According to GFN1-xTB (tight binding), InAlP2 [P-4m2] (-3% uniaxial strain along [001]) has an average volume per atom of 23.6 Å³ per atom. At the SevenNet-l3i5 (machine-learned potential) level, GaAlBN3 [P3m1] shows an average volume per atom of 9.4 Å³ per atom. Experimentally, V (Im-3m) has a volume of 13.88 Å³/atom (diffraction). According to DFT (LDA), V [Im-3m] has an average volume per atom of 12.5 Å³ per atom. According to PET-MAD-S 1.6 (machine-learned potential), Hg8S2Se3Te3 [Pm] has an average volume per atom of 30.9 Å³ per atom. According to optB88-vdW, HfZr4N5 (hafnium zirconium nitride) [R-3m] (ε_[0001] = +3%, uniaxial) has an average volume per atom of 12.3 Å³ per atom. According to PET-OMat-S+D3(BJ) (machine-learned potential), Bi4Sb2Te9 [C2/m] has an average volume per atom of 33.3 Å³ per atom. According to PBE+D3, Bi2Te (bismuth telluride) [P-3m1] (under biaxial strain of +1.5% in the (0001) plane) has an average volume per atom of 34.5 Å³ per atom. According to optB86b-vdW, NbTaC2 (niobium tantalum carbide) [P4/mmm] has an average volume per atom of 11.2 Å³ per atom. Measurements on GeSe (Pnma) find a volume of 22.91 Å³/atom (diffraction). According to DFT-PBE, rock-salt GeSe [Fm-3m] has an average volume per atom of 22.7 Å³ per atom. Experimentally, unstrained O2Sn (P42/mnm) has a volume of 11.91 Å³/atom (diffraction). At the rigid-ion Morse (force field) level, columbite-type O2Sn (under biaxial strain of +2% in the (010) plane) shows an average volume per atom of 12.1 Å³ per atom. According to GFN1-xTB (tight binding), CN4Ti3V2 [R-3m] (ε_[11-20] = -1.2%, uniaxial) has an average volume per atom of 8.4 Å³ per atom. At the EAM (force field) level, the Ni-Cu-Al compound NiCu9Al2 [P-3m1] (at a pressure of 2.5 GPa) shows an average volume per atom of 12.7 Å³ per atom. According to DFT-PBEsol, PtPdNi2Si4 (platinum palladium nickel silicide) [Pm] has an average volume per atom of 13.3 Å³ per atom. In the lab, AlCOSc (R-3m) at ambient pressure shows a volume of 11.55 Å³/atom (293 K, diffraction). According to rev-vdW-DF2, AlCOSc [R3m] (at a pressure of 20 GPa) has an average volume per atom of 11.8 Å³ per atom. According to DFT-PBEsol, Ta2Nb3N5 [R-3m] (at 10 GPa) has an average volume per atom of 10.2 Å³ per atom. At the DFT-PBEsol level, TiNiGe (titanium nickel germanide) [Pnma] (under biaxial strain of +1.2% in the (010) plane) shows an average volume per atom of 13.7 Å³ per atom.